How well do first-principles methods describe C2H8Br2N2Zn (Ima2)?

Volume: calculated: r2SCAN+rVV10 11.13 Å³/atom | experiment: 11.61 Å³/atom (293 K, diffraction)